Relaxed structures from a DFT study of Ir on Sn's site in SnO2 (P42/mnm)

They can include metastable forms and reference structures, such as a clean host or a free molecule. Learned potentials proposed many of the starting structures, and made any amorphous part.

A periodic cell (IrO48Sn23, charge +3), relaxed in DD-RSH-CAM with forces of up to 0.15 eV/Å left:
72
Lattice="9.5187 0 0 0 9.5187 0 0 0 9.6027" pbc="T T T"
O 8.676 0.892 1.488
O 0.852 8.636 1.489
O 3.807 0.922 1.572
Sn 7.117 2.419 1.581
O 0.928 3.822 1.582
O 5.669 3.864 1.585
O 3.859 5.666 1.583
O 8.601 5.706 1.581
Sn 2.411 7.112 1.583
O 5.722 8.606 1.571
Sn 2.454 2.464 1.672
Sn 7.075 7.065 1.673
Sn 0.008 0.003 3.214
Sn 4.765 0.004 3.192
O 6.252 1.447 3.165
O 1.463 1.461 3.162
O 3.318 3.319 3.241
O 8.081 3.279 3.171
Sn 0.005 4.764 3.199
Sn 4.763 4.766 3.216
O 1.448 6.249 3.172
O 6.21 6.21 3.241
O 3.279 8.082 3.166
O 8.065 8.069 3.162
O 3.841 0.925 4.79
O 8.606 0.923 4.792
Sn 2.361 2.361 4.793
Sn 7.142 2.387 4.793
O 0.924 3.84 4.796
O 5.692 3.836 4.792
O 3.837 5.692 4.793
O 8.604 5.689 4.795
Sn 2.388 7.141 4.792
Sn 7.168 7.168 4.793
O 0.924 8.605 4.794
O 5.689 8.605 4.791
O 3.32 3.318 6.344
O 6.21 6.21 6.344
Sn 0.004 0.006 6.372
Sn 4.765 0.005 6.387
O 6.25 1.448 6.414
O 1.461 1.462 6.424
O 8.082 3.278 6.42
Sn 0.005 4.764 6.394
Sn 4.766 4.764 6.37
O 1.447 6.251 6.42
O 3.28 8.081 6.413
O 8.07 8.065 6.424
Sn 2.464 2.454 7.912
Sn 7.065 7.075 7.912
O 3.822 0.927 8.004
Sn 7.111 2.411 8.004
O 0.922 3.807 8.014
O 5.666 3.859 8.002
O 3.864 5.668 8.001
O 8.607 5.722 8.014
Sn 2.42 7.116 8.003
O 5.707 8.601 8.004
O 8.635 0.853 8.094
O 0.894 8.675 8.099
Ir 0 0.003 9.592
Sn 4.765 0.005 9.591
O 1.345 1.344 9.594
O 6.234 1.457 9.597
O 3.258 3.257 9.594
O 8.072 3.295 9.591
Sn 0.006 4.764 9.597
Sn 4.765 4.764 9.594
O 1.458 6.234 9.591
O 6.272 6.271 9.594
O 3.295 8.071 9.597
O 8.183 8.182 9.594
